Calculated properties

S1 Se3 Ti1 W1 [P3m1] by PBE+D3(BJ) -> mean density of states in a window of roughly ±0.2 eV centred on E$_{F}$ 0.286 states/eV per atom
alpha-Sn [Fd-3m] by PBE -> Voigt-Reuss-Hill Poisson ratio ν$_{VRH}$ 0.265, empirically estimated Vickers hardness 3.082 GPa, isotropic aggregate V$_{P}$ 3.443 km s⁻¹, shear sound speed (polycrystalline) 1.948 km s⁻¹, Debye temperature from elastic constants 194.2 K; vs expt.: Debye temperature = 210 K (gray); Sn (I41/amd): Vickers hardness = 5 kgf/mm², or 0.049 GPa (typical value), transverse speed of sound = 1.67 km/s (293 K, isotropic solid); Sn (beta (white tin), I41/amd): Poisson's ratio = 0.33; Sn (phase not stated): longitudinal speed of sound = 3.32 km/s (plate (bulk) velocity)
GeSi3 [Pmn21], +1.5% biaxial strain in the (001) plane, other dimensions held by PBEsol -> lowest Γ-point phonon frequency excluding acoustic modes (imaginary reported as negative) 98.44 1/cm
hexagonal close-packed titanium by PBE -> mean density of states in a window of roughly ±0.2 eV centred on E$_{F}$ 1.079 states/eV per atom
B2 AgMg [Pm$\bar{3}$m] by SevenNet-0 (machine-learned potential) -> G$_{VRH}$ 11.91 GPa, Hill-averaged Young's modulus 33.47 GPa, elastic constant C$_{11}$ 62.84 GPa, elastic constant C$_{12}$ 57.22 GPa, elastic constant C$_{44}$ 27.65 GPa, Voigt-Reuss-Hill Poisson ratio ν$_{VRH}$ 0.406; vs expt.: C11 = 84 GPa (B2, single crystal, 298 K), C12 = 56.4 GPa (at 300 K, by ultrasonic pulse-echo, on a single crystal), C44 = 47.55 GPa (single crystal, 300 K, ultrasonic pulse-echo)
Mo1 Ru2 Ti1 [P4/mmm] by AM05 (remark: without LO-TO splitting) -> highest Γ-point phonon frequency 285 1/cm
Hf1 S1 Se1 [P3m1], (0001) plane strained biaxially by -0.5% by PET-OMAD-S+D3(BJ) (machine-learned potential) -> average volume per atom 21.2 Å3/atom
cinnabar-type mercury(II) oxide, (0001) plane strained biaxially by +1.5% by MACE-MPA-0+D3(BJ) (machine-learned potential) -> lowest Γ-point phonon frequency excluding acoustic modes (imaginary reported as negative) 43.57 1/cm
As1 Ca4 K1 O3 [P$\bar{6}$m2], under biaxial strain of -3% in the (10$\bar{1}$0) plane, other dimensions fixed by PBEsol -> CBM effective mass 0.39 m_e
Cd4 S1 Se2 Te1 [P3m1] by HSE06 -> computed minimum direct energy gap 0.661 eV
C5 Ti1 W3 Zr1 [R3m], under biaxial strain of +2.4% in the (0001) plane, other dimensions fixed by PBEsol -> average nearest-neighbour interatomic distance 2.211 Å, distance from zirconium to the closest atom in its first coordination shell 2.300 Å, d$_{max}$ from Zr to its first coordination shell 2.351 Å
Ca1 Mn2 Ni1 [C2/m] by PBE -> E$_{f}$ 0.14 eV atom⁻¹
Al1 Cu2 Ni1 [F$\bar{4}$3m] by PET-OMat-S (machine-learned potential) -> bulk elastic modulus 150 GPa
O2 Pb1 Sn1 [P4mm] by r2SCAN+rVV10 -> E$_{f}$ -1.37 eV atom⁻¹
Sn3Pb3Si2 [P3m1], +2% uniaxial strain along [1-100] by PBE -> average volume per atom 35.0 Å3/atom
Co1 O2 Zn1 [P1] by r2SCAN+rVV10 -> magnetic moment 0.00 Bohr magnetons per atom